Task: estimate the r2SCAN+rVV10 result for orthorhombic GaAsSe (space group Pbam).
Answer: shear modulus 16 GPa and modulus of elasticity 39 GPa

Q: What does r2SCAN give for cubic NbO (space group Pm-3m) (ISPIN = 1)?
A: The volumetric mass density is 7.23 g/cm3, the cohesive energy (E_coh) is 6.85 eV atom⁻¹ and the DOS at EF is 0.346 per eV per atom.
In experiments on NbO (Pm-3m), the cohesive energy is 7.3 eV per atom (heat of atomization of crystalline solid). In experiments on NbO (cubic, Pm-3m), the density is 7.3 g/cm³ (theoretical density).

Task: estimate the r2SCAN result for the (114) surface of Pd7In (space group I4/mmm).
Answer: r²SCAN adsorption energy of O 1.12 eV

Q: What does r2SCAN+D4 give for trigonal PtTeSe (space group P3m1)?
A: The enthalpy of formation is -0.4 eV atom⁻¹.

Task: estimate the r2SCAN result for the (112) face of tetragonal Fe3Co4Al (space group P4/mmm).
Answer: E_vac − EF 4.9 eV

Q: What does r2SCAN give for hexagonal La6CoPd2 (space group P-62m)?
A: The V/N is 28 A^3/atom.

Q: What does HSE06 give for orthorhombic perovskite CaTaO2N?
A: The calculated band-gap energy is 1.9 eV.
When it is measured, the band gap is 2.4 eV (orthorhombic perovskite, powder, diffuse reflectance).

Q: What does HSE06 give for orthorhombic Mg3WN4 (space group Pmn2_1)?
A: The smallest HSE06 direct gap between the first and second conduction bands near the band edge (up to 5 eV) is 0.10 eV.

Task: estimate the PBEsol result for monoclinic Pd5B (space group P2_1/c).
Answer: bulk modulus K 193 GPa

Task: estimate the r2SCAN+rVV10 result for monoclinic Zn4O(AsO4)2 (space group P2_1/c).
Answer: magnetic moment 0.0 μB per atom

Task: estimate the r2SCAN result for the (2-1-13) face of rhombohedral Ta8Ir (space group R-3).
Answer: surface formation energy 2.7 J m-2

Q: What does r2SCAN+rVV10 give for trigonal BiPt2Te3 (space group P-3m1)?
A: The surface energy of the most stable facet and termination is 0.39 J m-2 and the work function ϕ of the energetically favoured termination of the easiest-to-form crystal face is 4.47 eV.